Computed values

According to r2SCAN meta-GGA, TaNbS8 [P422] has a lattice parameter a of 5.532 Å and a c of 6.160 Å. At the r2SCAN meta-GGA level, ScBN$_2$ [Pmc2$_1$] shows a ΔH$_f$ of -1.2 eV/atom. At the DFT (PBE) level, the (11-20) surface of AlB2P2Sb [P3m1] (5.4 Å film) shows an ionization potential (IP) of 4.7 eV. According to r2SCAN meta-GGA, the (11$\bar{2}$0) surface of IrCu [R$\bar{3}$m] (slab thickness = 8.0 Å) has a density of states N(E) averaged over approximately E$_F$ ± 0.2 eV of 1.144 states/eV per atom. According to DFT (PBEsol), NaLiAu$_2$Ge$_2$ [Imm2] has a lattice parameter a of 4.320 Å, a lattice constant b of 6.901 Å and a c of 7.546 Å. At the DFT (PBEsol) level, a (100) thin film of MgZn$_2$Te$_3$ (~11 Å slab cut parallel to {110} of the cubic parent structure, with S occupying the outermost Te sites) shows an electron affinity of 4.1 eV. At the DFT (PBE) level, the (111) surface of alpha-iron (slab thickness = 8.1 Å) shows a vacuum work function of 3.9 eV. As measured, it has a work function of 4.81 eV ((111) face). According to GLLB-SC, γ-GaSe [R3m] has a hole effective mass (harmonic mean over directions) of 0.329 mₑ. Experiment gives GaSe (phase not stated) a hole mass of 0.5 m_e (density-of-states, approximate value, p-type, Hall constant). According to rev-vdW-DF2, an isolated sheet of ZrPtS$_2$Se$_2$ [Pm] (2-layer) has an avg. NN distance r$_{NN}$ of 2.479 Å, a vertical distance between the top and bottom atoms of 9.209 Å and a mean interlayer d-spacing of 5.922 Å. According to r2SCAN+D3(BJ), Hf2Sn2S3Se5 [Cm] (remark: doubtful) has a hole effective mass (harmonic mean over directions) of 0.641 mₑ. At the r2SCAN+D3(BJ)-ATM level, neutral interstitial H (H$_\text{i}$) in ordered Sn$_{0.2}$Ge$_{0.8}$ [C2/m] (30-atom simulation cell, Ge-rich chemical potentials) (remark: doubtful: it includes the strain energy of another functional's geometry) shows a formation energy E$_f$ of 1.5 eV. According to DFT-LDA, a N-for-O substitution (N$_\text{O}$) (6-fold site) in A-type scandium(III) oxide (11.1% N doping) has a net spin magnetic moment per cell of 1 Bohr magnetons and a maximum site-projected spin moment of 0.442 Bohr magnetons. At the vdW-DF2 level, the (11$\bar{2}$0) surface of InGaSbAs [R3m] (slab thickness = 8.6 Å) shows a computed minimum direct band gap of 0.788 eV. At the DFT-LDA level, a (110) film of CsCl (about 14 Å thick, with F for the outermost Cl) (remark: doubtful) shows a computed VBM–CBM gap of 4.3 eV. At the DFT-LDA level, a Te-for-Br substitution (Te$_\text{Br}$) in ordered NaBr$_{0.75}$Cl$_{0.25}$ [Pm$\bar{3}$m] (16.7% Te doping) shows a computed maximum gap around the Fermi energy of 2.424 eV and a computed gap between the highest occupied and lowest unoccupied levels of 0.000 eV. According to r2SCAN+rVV10, an isolated sheet of ordered WS$_{0.5}$Se$_{1.5}$ [Pmn2$_1$] (2-layer) (remark: doubtful) has an ionization potential (IP) of 5.5 eV.